First-principles data

DFT-LDA predicts that ZnN6 in C2 (remark: doubtful) has a m_e* of 1.49 m₀. GGA-PBEsol gives ZrPd3Au2 in Cmmm (+2% biaxial (001) strain at constant perpendicular cell length) a lowest ω_opt(Γ) (< 0 if imaginary) of 74.80 1/cm. r²SCAN+D3(BJ)-ATM predicts that SrMgCuSi2 in I-4m2 has an E_form of -0.37 eV per atom. BLYP gives La3CuGe3 in Imm2 (-3% (001) biaxial strain) a DOS near E_F (about ±0.2 eV) of 0.762 states/eV per atom. PBEsol+DMFT gives ZrNb2Si2C5 in P3m1 a largest long-lived d-shell local moment in the paramagnetic state of 0.085 μ_B, a max. instantaneous d moment of 1.618 μ_B and a m*/m_band of 1.045. GGA-PBEsol gives NaAlI4 in I-4 a bulk modulus B of 5 GPa. GGA-PBEsol predicts that Nb8Tl in Fmmm has a bulk modulus B of 176 GPa. DFT-LDA predicts that AgHg2InTe4 in I-42m has an atomic volume of 32.6 Å³ per atom. MS1 gives KLiRbIrH6 in F-43m an E_form of -0.28 eV per atom. CHGNet 0.3.0 (machine-learned potential) gives MgV2O5 in Cmcm an atomic volume of 13.3 Å³ per atom. r²SCAN gives In2GaTe3 in P-3m1 (-2% (0001) biaxial strain) an e-ph resistivity at 300 K (I ∥ ab) of 29.11 μΩ cm, a ρ_ph(300 K) along c of 27.81 μΩ cm, an e-ph coupling constant of 0.716 and an electron mean free path at 300 K of 5.382 nm. SCAN+rVV10 gives NiO in R-3m an E_form of -1.40 eV per atom. In experiments on it, the formation enthalpy is -239.7 kJ/mol (powder, 298 K, experimental value from Kubaschewski's thermochemical tables). AM05 gives BaPdAs in P-6m2 an E_form of -0.90 eV per atom. HSEsol gives VRuCuZn in F-43m a net magnetization of 0.46 μ_B/atom. Stillinger-Weber (force field) gives CdHg3TeSe3 in Cm a Hill shear modulus of 19.73 GPa, an aggregate Young's modulus Y (VRH) of 52.24 GPa, a max. Γ phonon freq. (computed cell) of 230.4 1/cm, a ΔH_mix relative to CdHg3Se4 (I-42m) and CdHg3Te4 (I-42m) of 5.857 meV/atom, a ν_VRH of 0.324 and a longitudinal sound speed in the polycrystalline material of 3.153 km s⁻¹. AM05 predicts that Sr2SnO4 in Cmce (at a pressure of 5 GPa) has an atomic volume of 14.4 Å³ per atom.